Calculated properties

Compound; Space group; System; Theory; Remark; Result; measured
Sn₂Ge₃Si₃; P3m1; -; DFT-PBEsol; -; "cell length a 4.103 angstrom; c-axis length 13.41 angstrom"; -
AlSb; -; (110) film, about 9 Å thick, with As for the outermost Sb; DFT (r2SCAN); -; conduction band minimum below the vacuum level 4.17 eV; -
Fe₂GeSi; P2₁; (001) surface, film thickness 4.6 Å; DFT-PBE; -; work function φ 4.47 eV; -
tantalum disilicide; P3₂12; neutral tantalum monovacancy, 27-site supercell; DFT (r2SCAN); -; "average displacement of first-nearest-neighbor atoms away from the defect site -0.075 angstrom; largest displacement of a host atom 0.173 angstrom"; -
TaMo₃S₆Se₂; Imm2; neutral selenium monovacancy, 24-site supercell; PBE+D3(BJ); -; "average displacement of first-nearest-neighbor atoms away from the defect site -0.037 angstrom; largest displacement of a host atom 0.045 angstrom"; -
La₇RuPdTe₂; Cm; -; DFT (LDA); -; "cell length a 18.79 angstrom; b 4.004 angstrom; c-axis length 9.787 angstrom"; -
FePdPb₄; I422; copper dopant on an iron site, Cu doping level: 25%; DFT (LDA); -; "density of states N(E) averaged over approximately EF ± 0.4 eV 0.658 states/eV per atom; spin polarization near the Fermi level -37.64 %; total spin magnetic moment of the cell 7.458 μ_B; largest single-site spin moment (m_max) 2.521 μ_B"; -
NbMo2; P-3m1; (0001) surface, 14.0 Å film; DFT-PBE; -; E_surf 3.07 J m-2; -
antimony phosphate; P2₁/m; -; PBE0@PBE; -; computed electronic band gap 6.02 eV; -
nickel monoaluminide; -; (110) film, ~10 Å thick, outermost Al replaced by In; RPBE; -; computed electronic band gap 0.00 eV; -
Ba₂SrO₃; P3̄m1; -; DFT-PBE; -; "cell length a 3.864 angstrom; c-axis length 9.498 angstrom"; -
arsenic selenide; P2₁/c; sheet, 1L; PBE+D3(BJ); -; formation energy 0.05 eV/atom; -
HfNbS4; P-3m1; Ta substituting for Hf, 1 in 4; DFT-PBEsol; doubtful: it includes the strain energy of another functional's geometry; ΔE_sub 1.33 eV; -
HfZr₅N₆; Pmmm; phosphorus dopant on a nitrogen site (site 4 of 4), 1-in-12 replacement; DFT-PBEsol; -; ΔE_sub 3.18 eV; -
HfZrS3Se; P3m1; -; PBE+D3(BJ); -; "cell length a 3.642 angstrom; c-axis length 23.29 angstrom"; -
TaNbAsP; Pc; -; MACE-MPA-0 (machine-learned potential); -; V/N 16.5 Å^3/atom; -
Pt₃SSe₅; R3; bismuth dopant on a selenium site (site 2 of 3), Bi doping level: 5%; DFT (LDA); -; density of states N(E) averaged over approximately EF ± 0.4 eV 0.236 states/eV per atom; -
HfMoSi; Pnma; (010) surface, 6.9 Å film; DFT-PBE; -; density of states N(E) averaged over approximately EF ± 0.2 eV 0.584 states/eV per atom; -
HfTi2SnO8; P3m1; -; DFT-PBE; doubtful: the cell and its end members may not have kept one structure; mixing enthalpy with respect to P3m1 HfTi₃O₈ and P3m1 HfSn₃O₈ -15.57 meV/atom; -
RbNaHI; P4mm; (110) surface, film thickness 12.3 Å; PET-OMat-S+D3(BJ) (machine-learned potential); -; E_surf 0.15 J m-2; -
YSc₂InN₄; R3m; neutral nitrogen monovacancy (next to 3 Sc and 3 Y), 32-site supercell, all Δμ = 0 relative to the elemental phases; DFT-PBE; -; formation energy 3.66 eV; -
Ba4BiSb; I4mm; -; PET-MAD-S 1.6 (machine-learned potential); -; formation energy -1.08 eV/atom; -
AuCuSn₈; C222; -; DFT-PBE; -; lowest ω_opt(Γ) (< 0 if imaginary) 30.21 cm-1; -
Ca₄SiGe; P4/mmm; (101) surface, film thickness 12.3 Å; PBE0@PBE; -; computed electronic band gap 1.85 eV; -
CoNiSi₄; P4/mmm; neutral cobalt antisite on the nickel site, 24-site supercell; DFT-PBEsol; -; density of states N(E) averaged over approximately EF ± 0.4 eV 0.222 states/eV per atom; -
NbMoN₂; P3̄m1; indium dopant on a molybdenum site, 1-in-8 replacement; DFT-PBEsol; -; ΔE_sub 2.10 eV; -
BiTaO4; I41/amd; (110) surface, 7.9 Å film; DFT-PBE; -; computed smallest direct gap 3.142 eV; bulk BiTaO4 (P-1): band gap 2.77 eV (powder, UV-visible diffuse reflectance)
TaFeSb; I4̄m2; neutral antimony monovacancy, 24-atom supercell, -0.5% in-plane biaxial strain, (001)-oriented in the ordered crystal's frame, pure-element reservoirs; WC; -; formation energy 5.91 eV; -
Ga₄Al₃InP₈; Pm; -; MACE-MPA-0 (machine-learned potential); -; formation energy -0.47 eV/atom; -
chalcopyrite copper aluminum diselenide; I4̄2d; (110) surface, film thickness 7.9 Å; DFT-PBEsol; -; E_surf 0.46 J m-2; -
Ti₃C₂F; P4̄m2; -; PET-MAD-S 1.6 (machine-learned potential); -; "G_Hill 34.44 GPa; aggregate Young's modulus Y (VRH) 96.70 GPa; C11 365.9 GPa; C12 68.03 GPa; C13 92.37 GPa; C33 280.9 GPa"; -
K₂TaNbO₆; Fm3̄m; neutral oxygen monovacancy, 30-site supercell; DFT-PBE; -; "average displacement of first-nearest-neighbor atoms away from the defect site 0.230 angstrom; largest displacement of a host atom 0.230 angstrom"; -